| Compound | Space group | Case | observed | Functional | Remark | Result |
|---|---|---|---|---|---|---|
| WNbCN | Pm, no. 6 | -1% biaxial strain in the (001) plane | - | DFT-r2SCAN | - | calculated electronic band gap 0.0 eV |
| Al6Ga2Mn | P-62m, no. 189 | P-62m order with 0% unlike pairs | - | DFT-r2SCAN | - | cell length a 7.114 Å; c 3.159 Å; density 4.273 g/cm^3; average nearest-neighbor distance ⟨dNN⟩ 2.529 Å |
| Ni4Zr2HfGe4 | Immm, no. 71 | - | - | DFT-PBEsol | - | V/N 15 A^3/atom |
| M'-yttrium tantalate | P2/c, no. 13 | - | - | DFT-PBEsol | - | me* 1.63 m_0 |
| WAu5 | P-62m | - | - | DFT-r2SCAN | - | N(E) within ~0.2 eV of EF 0.571 states/eV per atom |
| CdHg2SeTe2 | P3m1, no. 156 | - | - | DFT-PBEsol | - | V/N 32 A^3/atom |
| TaNb5W4Al2 | I4mm | - | - | DFT-PBEsol | - | V/N 17 A^3/atom |
| Rb2AuRhF6 | Fm-3m | - | - | DFT-r2SCAN | doubtful | direction-averaged hole mass mh (harmonic mean) 3.943 m_0 |
| AlMo4GeC2 | P-6m2, no. 187 | on the lattice of Nb4AlGeC2 | - | DFT-r2SCAN | - | N(E) within ~0.2 eV of EF 0.585 states/eV per atom; Hill shear modulus 75.53 GPa; VRH Young's modulus 191.6 GPa; elastic modulus C11 231.4 GPa; elastic modulus C12 73.67 GPa; elastic modulus C13 97.34 GPa |
| CuGe2As3 | Imm2, no. 44 | - | - | mBEEF | doubtful: the average over energy may be far from the value at the Fermi level itself, and can even change the other way | N(E) within ~0.2 eV of EF 0.089 states/eV per atom |
| HgF (mercury(I) fluoride) | I4/mmm, no. 139 | at 0.5 GPa | HgF (I4/mmm) at ambient pressure: volume = 18.25 Å³/atom (diffraction) | vdW-DF-cx | - | V/N 18 A^3/atom |
| Pd4V3Ta | Amm2, no. 38 | - | - | DFT-r2SCAN | - | N(E) within ~0.4 eV of EF 0.843 states/eV per atom; energy relative to the I4mm ordering -14.46 meV per atom |
| SnHfZrSe6 | P3m1, no. 156 | - | - | DFT-HSE06 | doubtful: it includes the strain energy of another functional's geometry | E_form -1.2 eV atom⁻¹ |
| LiScO2 (lithium scandate) | R-3m, no. 166 | - | - | DFT-PBEsol | - | lowest optical phonon frequency at Γ (imaginary shown as negative) -134.0 1/cm; mean clamped-ion dielectric constant 3.769; orientationally averaged refractive index in the long-wavelength limit 1.941; refractive index difference ne − no -0.296 |
| SnPt2Np2 | P4/mbm, no. 127 | - | - | DFT (LDA) | - | calculated electronic band gap 0.0 eV |
| MgSr2BaTe4 | Imma, no. 74 | - | - | DFT-PBEsol | - | E_form -1.4 eV atom⁻¹ |